Computed values

r²SCAN predicts that trigonal Sn3NbS5Se3 (P3m1) (remark: doubtful: it includes the strain energy of another functional's geometry) has a formation energy of -0.36 eV/atom.
SevenNet-l3i5 (machine-learned potential) gives tetragonal InLaNb2O7 (I-4m2) a formation energy of -2.54 eV/atom.
PBE gives orthorhombic SnGeSi2O8 (Pmmm) a formation energy of -1.85 eV/atom.
PBE gives rhombohedral V4S7Se (R3m) a formation energy of -0.78 eV/atom.
PBE gives orthorhombic Lu2Fe3Si5 (Ibam) a formation energy of -0.68 eV/atom.
LDA gives ZrSiGe2 (P-4m2) a formation energy of 0.35 eV/atom.
PBEsol gives monoclinic MnPdOSe (Cm) (remark: doubtful: it includes the strain energy of another functional's geometry) a formation energy of -0.59 eV/atom.
PBE gives delafossite-type copper tantalum nitride a formation energy of -0.55 eV/atom.
LDA gives PbGeSi14 (P-42m) a formation energy of 0.08 eV/atom.
LAK predicts that cubic Cs2TaNbO6 (Fm-3m) has a formation energy of -2.63 eV/atom.
PET-MAD-S 1.6 (machine-learned potential) predicts that KClF4 (I4/mcm) has a formation energy of -1.55 eV/atom.
revTPSS gives tetragonal AlSiGeNbO8 (I-4m2) (remark: doubtful: it includes the strain energy of another functional's geometry) a formation energy of -2.29 eV/atom.
PBE predicts that SrCu4CTe (R3m) has a formation energy of 0.17 eV/atom.
LAK predicts that rhombohedral MgZnSe2 (R-3m) has a formation energy of -0.89 eV/atom.
r²SCAN predicts that Co3CdN (Pm-3m) has a formation energy of 0.03 eV/atom.
TPSS gives A15 V3Au (Pm-3n) (remark: doubtful: it includes the strain energy of another functional's geometry) a formation energy of -0.04 eV/atom.
PBE gives B2 YZn (Pm-3m) a formation energy of -0.36 eV/atom. In the lab, it shows a formation enthalpy of -89.7 kJ/mol (give or take 0.023, extrapolated from higher temperatures, at 298 K, from the vapour pressure of zinc).
PET-OMat-S (machine-learned potential) gives HfTa2Nb2N5 (Amm2) a formation energy of -1.15 eV/atom.
PBE gives orthorhombic Ta5MoC3N3 (Imm2) (remark: doubtful: it includes the strain energy of another functional's geometry) a formation energy of -0.77 eV/atom.
MACE-MPA-0 (machine-learned potential) gives CdZn6O7 (R3m) a formation energy of -1.49 eV/atom.
r²SCAN gives rhombohedral H2HfTeO6 (R-3) a formation energy of -1.69 eV/atom.
PBE+U gives skutterudite EuPt4Ge12 a formation energy of -0.36 eV/atom.
PBE predicts that orthorhombic CuNiCl4 (Cmmm) has a formation energy of -0.56 eV/atom.
rVV10 predicts that trigonal Zr4S2Se3Te3 (P3m1) has a formation energy of -1.09 eV/atom.
PBEsol predicts that tetragonal Ta2TiC2Si (I4mm) has a formation energy of -0.45 eV/atom.
PBE+D3(BJ) gives trigonal ZrSnSe3Te (P3m1) a formation energy of -0.74 eV/atom.
rev-vdW-DF2 gives trigonal InGe2BiSe5 (P3m1) a formation energy of -0.32 eV/atom.
PET-OMAD-S (machine-learned potential) predicts that rhombohedral TaNb (R-3m) has a formation energy of 0.30 eV/atom.
MACE-MPA-0 (machine-learned potential) gives CSi7 (R3) a formation energy of 0.27 eV/atom.
MACE-MPA-0 (machine-learned potential) predicts that trigonal Mo2Nb4C3N3 (P3m1) has a formation energy of -0.54 eV/atom.
PET-OMAD-S (machine-learned potential) gives monoclinic WReSeTe3 (Pm) (remark: doubtful: it includes the strain energy of another functional's geometry) a formation energy of -0.09 eV/atom.
MS2 gives WAs (I41md) a formation energy of 0.12 eV/atom.